Computed values

HSE06 predicts that LiAuCl₂ (R3̄m, #166) has a computed minimum direct energy gap of 4.832 eV.
LDA gives Mg3MoN4 (Pmn21) a computed minimum direct energy gap of 3.149 eV.
HISS gives BiSb₅S₂Te₇ (Cm, #8) a computed minimum direct energy gap of 0.605 eV.
HSE06 gives Sr3V2O8 (C2/m) a computed minimum direct energy gap of 5.553 eV. Experimentally, Sr3V2O8 (rhombohedral, R-3m) has an optical gap of 3.85 eV (fundamental absorption boundary, optical absorption).
HSE06 gives Ba₂ZnSeO₆ (Fm3̄m, #225) a computed minimum direct energy gap of 1.415 eV.
QSGW predicts that Ba₂CdSeO₆ (Fm3̄m, #225) has a computed minimum direct energy gap of 2.592 eV and an optical transition energy (median) of 11.34 eV.
HSE06 gives SrInGaO4 (Imma) a computed minimum direct energy gap of 3.379 eV.
M11 predicts that LiCuGa₂Se₂S₂ (C2, #5) has a computed minimum direct energy gap of 7.224 eV.
LDA (VWN) gives Ga2TeSe (P3m1) a computed minimum direct energy gap of 0.291 eV. Measurements on GaTe0.5Se0.5 (alloy, monoclinic, C2/m) find a band gap of 1.8 eV (nanostructure, photoluminescence).
HSE06@PBE predicts that ordered Zn₀.₅Cd₀.₅S₀.₂₅Se₀.₂₅Te₀.₅ (Amm2, #38) ((001) plane strained biaxially by -0.8%) has a computed minimum direct energy gap of 1.310 eV.
GFN1-xTB (tight binding) gives AlB₃N₄ (Imm2, #44) (remark: doubtful: it relaxed to a cell whose proportions differ from the given one's by over 8%) a computed minimum direct energy gap of 1.392 eV.
M06-SX predicts that ZnSnAsP (I2₁2₁2₁, #24) (+3.6% strain along [100], no Poisson relaxation) has a computed minimum direct energy gap of 1.044 eV.